Computed values

ZnMgSeTe (space group R3m, #160), (0001) plane strained biaxially by +0.8% by DFT-r2SCAN → volume per atom 27.9 Å^3/atom
AlIn3N3As (space group Pm, #6) by SOGGA11 → volume per atom 17.8 Å^3/atom
YNi2Si2 (space group I4/mmm), -1% biaxial strain in the (110) plane by DFT-HSE06 → volume per atom 14.6 Å^3/atom [expt.: unstrained YNi2Si2 (I4/mmm): volume 14.97 Å³/atom (diffraction)]
Al2InN3 (space group Cc, #9) by MS1 → volume per atom 12.0 Å^3/atom
AlIn2N3 (space group P3m1, #156) by B1WC → volume per atom 13.5 Å^3/atom
AlB2N3 (space group P-4m2) by MS1 → volume per atom 7.3 Å^3/atom
InGaZnO4 (IGZO) (space group R3m, #160), ε_[11-20] = -3%, uniaxial by DFT-r2SCAN → volume per atom 11.5 Å^3/atom
Sn6Si3Ge (space group R3m, #160), ε_[11-20] = +1%, uniaxial by r²SCAN+rVV10+SOC → volume per atom 28.8 Å^3/atom
Na4SeS3 (space group P3m1) by DFT-HSE06 → volume per atom 23.1 Å^3/atom
La4Zn4Ge2InSn (space group Imm2, #44) by HSE12s → volume per atom 25.2 Å^3/atom
TaAs (tantalum arsenide) (space group Immm, #71) by MS2 → volume per atom 17.1 Å^3/atom
CrB-type ZrAl (space group Cmcm) by DFT-r2SCAN → volume per atom 19.6 Å^3/atom
Zn4S3Se (space group P3m1) by PET-MAD-S 1.6 (machine-learned potential) → volume per atom 20.4 Å^3/atom
Al8NiZr2 (space group P4/mmm, #123) by DFT (LDA) → volume per atom 15.9 Å^3/atom
Ba2PCl (space group R-3m, #166) by AM05 → volume per atom 35.0 Å^3/atom [expt.: volume 35.15 Å³/atom (diffraction)]
NbN (niobium nitride) (space group Pm-3m, #221) by AM05 → volume per atom 12.5 Å^3/atom [expt.: NbN (Fm-3m): volume 10.50 Å³/atom (diffraction)]
YPt2B2C (space group I4/mmm) by r²SCAN-L → volume per atom 13.0 Å^3/atom
ZnMg2O3 (space group I4/mmm, #139), ε_[001] = -1.6%, uniaxial by rigid-ion Morse (force field) → volume per atom 9.3 Å^3/atom
Sr2OPo (space group P4/nmm) by GAM → volume per atom 30.2 Å^3/atom
FeCrV4 (space group P4/mmm, #123) by DFT (LDA) → volume per atom 11.7 Å^3/atom
MoFe2InN (space group P4/mmm) by SevenNet-l3i5 (machine-learned potential) → volume per atom 12.4 Å^3/atom
Nb2Ta2Hf (space group P-1, #2) by DFT-PBEsol → volume per atom 18.3 Å^3/atom
CoIrGe2 (space group Pmn21) by DFT-PBEsol → volume per atom 14.2 Å^3/atom
Zn4Hg3CdSe8 (space group P3m1, #156) by DFT-PBEsol → volume per atom 25.4 Å^3/atom